First-principles data

Within r2SCAN+rVV10, Mo3Sb (Pm-3n) is found to have a volume per atom of 16.4 Å3/atom. Within r2SCAN, BeIn2S4 (Pnma) is found to have a crystallographic density D_x of 4.25 g/cm^3, a formation energy with respect to competing phases of 22 meV/atom and a cohesive energy E_c of 3.79 eV per atom. Within r2SCAN, Sc4HO3 (Pm-3m) is found to have a G of 80 GPa and a tensile modulus of 206 GPa. Within AMSET (r2SCAN's bands fitted to HSE06's, with spin-orbit coupling), GaP (Pnnm) (temperature: 300, bands: hse06, carriers: holes, doping: 19) is found to have a thermoelectric power from AMSET for 10¹⁹ holes/cm³ at 300 K of 262 uV/K, a (S²σ)_max for hole doping (AMSET, T = 300 K) of 14.5 μW/(cm K²), a p-type PF_max (AMSET, best axis, 300 K) of 19.2 μW/(cm K²), a best-to-worst-axis S²σ ratio at 300 K from AMSET, at the hole concentration that maximises the best-axis S²σ of 3.1 and a maximum p-type thermoelectric figure of merit at 300 K (assumed κ_L) of 0.33. Sb(BO3)(TeO3) (P21) was studied in r2SCAN+rVV10, where its crystallographic density D_x equals 5.07 g/cm^3, its formation energy with respect to competing phases equals 37 meV/atom and its cohesive energy E_c equals 4.85 eV per atom. Within r2SCAN+rVV10, Li3Ti4PdPt3In3Sn (R3m) is found to have a volume per atom of 16.5 Å3/atom. orthorhombic SnSe (Pnma) (temperature: 600, bands: hse06, carriers: electrons, doping: 19) was studied in perturbation theory (r2SCAN), where its high-frequency dielectric constant used as input to AMSET equals 16.2. LiCuSb(10-12) surface (P-6m2) was studied in r2SCAN, where its surface energy per unit area equals 0.63 J/m2. When KPt2S3 (R-3m) is measured, the volume is 22.63 Å³/atom (diffraction). KPt2S3 (R-3m) was studied in r2SCAN+rVV10, where its volume per atom equals 22.5 Å3/atom. ZnAlAsSe (R3m) was studied in HSE06, where its N_v*K* for holes (HSE06) equals 1.1, its smallest principal hole effective mass (HSE06) equals 0.37 mₑ, its HSE06-calculated hole mass m_h along the highest-mass direction equals 1.50 mₑ, its minimum vertical separation between the two highest valence bands near the VBM (HSE06) equals 0.08 eV, its assured hole complexity factor calculated with the HSE06 hybrid functional equals 1.1 and its assured DOS mass m_d* for holes from HSE06 equals 0.52 mₑ. Within r2SCAN, ordered CaSn0.5Si0.5O2I (P-1) is found to have a computed minimum direct energy gap of 3.83 eV and a computed E_g (with SOC) of 3.66 eV. Within HSE06, ordered Ga0.5Al0.5F3 (R32) is found to have a lattice contribution to the thermal conductivity at 300 K, maximum over all directions (Boltzmann transport, HSE06) of 7.20 W/(m K).